Simulation summary

crystal & space group & functional & volume [Å³ per atom] & experiment \\
\hline
α-NaFeO2-type SrHfN2 & R-3m & r2SCAN+rVV10 & 14.2 & - \\
Na$_7$Fe$_2$O$_2$Cl$_9$ & Immm & r2SCAN+U+rVV10 & 19.5 & - \\
defect chalcopyrite CdGa$_2$Se$_4$ & - & GGA-PBE & 27.0 & volume 25.28 Å³/atom (diffraction) \\
NaCaYH6 & P-6 & r2SCANh & 11.3 & - \\
BaNiO3-type BaZrSe$_3$ & - & r2SCAN+D3 & 28.3 & - \\
Al(OH)$_3$ & P1 & r2SCAN+D4 & 7.4 & Al(OH)3 (P21/c): volume 7.39 Å³/atom (diffraction) \\
Tb$_3$TiBi$_5$ & Pbcm & r2SCAN+rVV10 & 28.9 & - \\
Ba$_2$AgO$_2$Cl & R$\bar{3}$m & r2SCAN+rVV10 & 25.6 & - \\
Rb₂ThF₆ & P6̄2m & GGA-PBE & 18.1 & volume 17.29 Å³/atom (diffraction) \\
Rb2Sr(SeO4)2 & R-3m & r²SCAN & 16.2 & - \\
CrWCl$_6$ & P2/m & r2SCAN+U & 34.7 & - \\
CaZnFe2O6 & R3 & r²SCAN & 10.1 & - \\
Sr$_2$VSeS$_4$ & P$\bar{1}$ & r2SCAN+rVV10 & 24.9 & - \\
NaMnF$_3$ & Cmcm & r2SCAN+U & 12.3 & NaMnF3 (Pnma): volume 12.76 Å³/atom (diffraction) \\
WOCl$_3$ & Imm2 & r2SCAN+rVV10 & 22.4 & - \\
K$_2$Bi$_3$ & Fmmm & r2SCAN+rVV10 & 39.0 & - \\
La2O(CN2)2 & C2/c & r²SCAN & 14.0 & volume 13.86 Å³/atom (diffraction) \\
HfMoSi & P$\bar{6}$2m & GGA-PBE & 16.6 & - \\
La$_3$Mn$_2$Fe$_3$O$_{12}$ & R3 & PBE+U & 11.9 & - \\
BrCl$_3$ & C2/m & r2SCAN+rVV10 & 27.2 & - \\
Ba3MgTiSiO8 & Cm & r2SCANh & 14.8 & - \\
CoNiH2 & R-3m & r²SCAN & 6.4 & - \\
LiAu3 & Pm-3m & r²SCAN & 16.3 & volume 15.68 Å³/atom (diffraction) \\
MnNi$_3$CuGa & C2 & r²SCAN & 11.6 & - \\
CsTlTa2S6 & P3m1 & r²SCAN & 27.0 & - \\
PrPt$_2$Al$_5$ & Immm & r²SCAN & 18.4 & - \\
ordered K$_{0.5}$Na$_{2.5}$Bi & R3m & r2SCAN+rVV10 & 29.1 & - \\
KLa2NbO6 & C2/m & HSE & 15.8 & - \\
Ti$_2$PtC & P6$_3$/mmc & r²SCAN & 13.1 & - \\
Rb4Pb9 & I4mm & r²SCAN & 43.5 & Rb4Pb9 (P21/m): volume 40.26 Å³/atom (diffraction) \\
K₂MnWO₆ & Fm3̄m & r²SCAN & 11.3 & - \\
Mn$_3$Os & I4/mmm & GGA-PBE & 12.3 & - \\